First-principles data

When the neutral C vacancy (site 2 of 2) in Si<sub>6</sub>C<sub>5</sub>Ge in P31m (36-atom supercell, referenced to the pure elements) is calculated with DFT-r2SCAN (remark: doubtful), the E<sub>f</sub> is 3.62 eV.
When the neutral Sb vacancy (site 6 of 6) in Sb<sub>6</sub>SeTe<sub>8</sub> in P1 (30 atoms per supercell) is calculated with DFT-PBE (remark: doubtful), the total spin magnetic moment of the cell is 0.339 μB and the largest on-site spin moment is 0.052 μB.
We ran DFT-PBE on a sheet of Al2Ga4Se3S3 (remark: doubtful) and found that its m<sub>e</sub>* is 0.26 m_e.
We ran DFT-r2SCAN on N_O (4-fold site) in NiNd2O4 in I4/mmm (12.5% N-doped) and found that its N(E) within ~0.4 eV of E<sub>F</sub> is 0.515 states/eV per atom, its spin polarization near the Fermi level is 81.91 %, its total spin magnetic moment of the cell is 11.01 μB and its largest on-site spin moment is 2.520 μB.
We ran DFT-PBE on the (10-10) face of NbTaC<sub>2</sub> in R-3m (slab thickness = 5.5 Å) and found that its γ<sub>surf</sub> is 3.16 J/m2.
When a C dopant on a N site (site 3 of 3) in InSc<sub>5</sub>N<sub>6</sub> in P-3m1 (substituted fraction x = 1/18) is calculated with DFT-PBEsol, the cell parameter a is 3.200 angstrom, the unit-cell edge length c is 15.55 angstrom, the avg. dopant–NN distance (6 neighbors) is 2.272 angstrom and the volume change per atom is 0.629 %.
When a (111)-oriented film of Mo (thickness ≈ 13 Å, Au substituted for the outermost Mo) is calculated with DFT-PBE, the mean nearest-neighbour distance is 2.671 angstrom, the geometric thickness (center to center of the outermost atoms) is 12.00 angstrom and the nearest-neighbour distance from a substitution site to the rest of the slab is 2.817 angstrom.
When a sheet of InGa3Se2S2 in Pm (1 layer) is calculated with SevenNet-0+D3(BJ) (machine-learned potential), the formation energy per atom is -0.57 eV/atom.
We ran revPBE on Pd<sub>3</sub>Ti<sub>2</sub>Si<sub>2</sub> in R3m and found that its N(E) within ~0.4 eV of E<sub>F</sub> is 0.451 states/eV per atom.
When ScAlN2 in P3m1 is calculated with DFT-PBE, the cell parameter a is 3.340 angstrom and the unit-cell edge length c is 5.209 angstrom.
We ran r2SCAN+D4 on the (010) surface of BiSb3Se2Te4 in Cm (4.2 Å film) and found that its IP is 4.99 eV.
When ScYF<sub>6</sub> in Fm-3m is calculated with DFT-PBEsol, the calculated maximum bandgap in the neighbourhood of the Fermi energy is 6.807 eV and the calculated HOMO-LUMO gap is 6.807 eV.
When the (100) face of SnSrP in P4/nmm (slab thickness = 6.5 Å) is calculated with DFT-PBEsol, the γ<sub>surf</sub> is 0.74 J/m2.
We ran HSE06@PBE on SnMg<sub>2</sub>SiN<sub>4</sub> in I-4 and found that its calculated band gap is 3.23 eV.
We ran DFT-PBE on the (110) face of B3 ZnO (slab thickness = 9.8 Å) and found that its IP is 5.99 eV. In experiments on ZnO (P63mc), the ionisation energy is 7.82 eV (photoemission threshold).
We ran DFT-PBEsol on the (110) face of Tc<sub>2</sub>NbTa in Fm-3m (slab thickness = 4.5 Å) (remark: doubtful) and found that its N(E) within ~0.2 eV of E<sub>F</sub> is 0.939 states/eV per atom.
We ran DFT-PBE on the (110) face of CuFe in P4/mmm (slab thickness = 3.5 Å) and found that its γ<sub>surf</sub> is 2.10 J/m2.
We ran PBE0@PBE on a two-dimensional crystal of In<sub>4</sub>TeSe<sub>2</sub>S in Pm (number of layers: 1) (remark: doubtful) and found that its IP is 6.65 eV.
We ran DFT-PBEsol on GaAlTa<sub>3</sub>Sc<sub>3</sub>N<sub>2</sub> in Amm2 and found that its mean interatomic distance between gallium and its 8 nearest neighbouring atoms is 2.727 angstrom.
When a Ga dopant on a Cd site in CoCdO<sub>2</sub> in R-3m (dopant: Ga, 25%) is calculated with DFT-PBEsol, the N(E) within ~0.4 eV of E<sub>F</sub> is 0.680 states/eV per atom, the spin polarization near the Fermi level is -94.57 %, the total spin magnetic moment of the cell is 11.17 μB and the largest on-site spin moment is 2.441 μB.
We ran PBE+D3(BJ) on Hf2SeS3 in P-3m1 (remark: doubtful) and found that its average electronic part of the relative permittivity is 10.00 and its directionally averaged long-wavelength refractive index is 3.162.
When the (11-20) surface of ScCdInO4 in R3m (5.1 Å film) is calculated with DFT (LDA), the mean nearest-neighbour distance is 2.019 angstrom, the z<sub>max</sub> − z<sub>min</sub> of the slab's atomic positions is 3.749 angstrom and the minimum nearest-neighbour distance is 1.871 angstrom.
When the (11-20) face of bromellite (BeO) (slab thickness = 8.1 Å) is calculated with SCAN, the electron affinity (EA) is 0.97 eV. Experiment gives BeO (P63mc) an electron affinity of 1.5 eV.
We ran SCAN on Mg8O7N in Fmmm (close pair) and found that its total spin magnetic moment of the cell is 2 μB and its largest on-site spin moment is 0.591 μB.
We ran DFT-r2SCAN on the (001) surface of SnGeO4 in P-421m (18.3 Å film) and found that its calculated direct band gap is 0.563 eV.
We ran GFN1-xTB (tight binding) on NbSSe in P3m1 and found that its N(E) within ~0.4 eV of E<sub>F</sub> is 1.042 states/eV per atom.
When the (001) face of rocksalt NbC (slab thickness = 6.7 Å) is calculated with DFT-PBE, the mean nearest-neighbour distance is 2.169 angstrom, the z<sub>max</sub> − z<sub>min</sub> of the slab's atomic positions is 4.625 angstrom and the minimum nearest-neighbour distance is 2.089 angstrom.
We ran DFT-PBEsol on In<sub>5</sub>AlN<sub>2</sub>As<sub>3</sub>Sb in P1 (remark: doubtful: it includes the strain energy of another functional's geometry) and found that its formation energy per atom is -0.06 eV/atom.
We ran DFT-PBE on a Sb dopant on a Mo site in WMoS<sub>4</sub> in P-6m2 (substituted fraction x = 1/4) and found that its calculated maximum bandgap in the neighbourhood of the Fermi energy is 0.409 eV and its calculated HOMO-LUMO gap is 0.000 eV. As measured, undoped WMoS4 (alloy, P63/mmc) has a band gap of 1.4 eV (photoluminescence at ambient conditions).
When the (010) surface of příbramite (CuSbSe2) in Pnma (4.0 Å film) is calculated with DFT-PBE, the mean nearest-neighbour distance is 2.412 angstrom, the z<sub>max</sub> − z<sub>min</sub> of the slab's atomic positions is 2.570 angstrom and the minimum nearest-neighbour distance is 2.365 angstrom.
We ran DFT-PBE on Fe2CoNiB2 in Fmm2 and found that its N(E) within ~0.2 eV of E<sub>F</sub> is 0.930 states/eV per atom, its spin polarization near the Fermi level is -35.59 % and its largest on-site spin moment is 1.899 μB.
When Al<sub>2</sub>NiCo in P4/mmm is calculated with DFT-PBEsol, the N(E) within ~0.2 eV of E<sub>F</sub> is 0.572 states/eV per atom and the mean Fermi velocity ⟨v<sub>F</sub>⟩ is 3.818 10⁵ m/s.